Simulation summary

With PBEsol, we obtain for KBe₂BO₃F₂ (space group R3̄c, no. 167) (+2.4% uniaxial strain along [0001]) a lattice constant a of 4.425 angstrom, a c lattice constant of 38.56 angstrom, a density ρ of 2.346 g/cm3, a mean NN distance of 1.602 angstrom, a d_min(F–first shell) of 1.536 angstrom and a longest center-to-vertex distance in the F coordination polyhedron of 1.536 angstrom. In the lab, unstrained KBe2BO3F2 (R-3c) shows a = 4.422, c = 37.524 Å (298 K, diffraction). In the lab, unstrained KBe2BO3F2 (R32) shows a density of 2.4 g/cm³ (single crystal).

With PW91, we obtain for SrZrTe₃ (space group P6₃/mmc, no. 194) (remark: doubtful) a DOS near EF (about ±0.2 eV) of 0.429 states/eV per atom.

With MACE-MPA-0 (machine-learned potential), we obtain for ordered ZnSn₀.₅Si₀.₅N₂ (space group Pc, no. 7) a bulk modulus K of 153 GPa.

With PBEsol, we obtain for MgO (space group P4₂/mnm, no. 136) a lowest q = 0 optical phonon frequency ν_opt (minus sign if imaginary) of 103.5 1/cm, a direction-averaged optical dielectric constant of 2.946, an orientationally averaged refractive index in the long-wavelength limit of 1.716 and a refractive index difference ne − no of -0.018. As measured, MgO (NaCl type, Fm-3m) has an electronic permittivity of 2.95 (infrared reflectivity oscillator fit). As measured, MgO (periclase, Fm-3m) has a refractive index of 1.735 (at 589 nm).

Calculations on a 2D sheet of TaS₂ with PBEsol yield a lowest q = 0 optical phonon frequency ν_opt (minus sign if imaginary) of 223.8 1/cm.

With LDA, we obtain for ZrPtGe (space group F4̄3m, no. 216) a single-crystal elastic constant C44 of 81.25 GPa, a Poisson's ratio (Voigt–Reuss–Hill average) of 0.325, a polycrystalline longitudinal sound velocity of 4.939 km/s, a speed of sound (shear waves, polycrystal) of 2.517 km/s and a Debye temperature from elastic constants of 315.7 K.

Calculations on MnCoNi₄Al₄ (space group P4mm, no. 99) with SevenNet-0 (machine-learned potential) yield an average volume per atom of 11.9 Å3/atom.

Calculations on Mn₄Ni₃Pd (space group Im3̄m, no. 229) (+3% biaxial strain in the (111) plane, other dimensions held) with LDA yield a DOS near EF (about ±0.4 eV) of 0.859 states/eV per atom, a max. atomic spin moment ms of 3.227 μB and an average in-plane stress (tensile positive) of 11.48 GPa.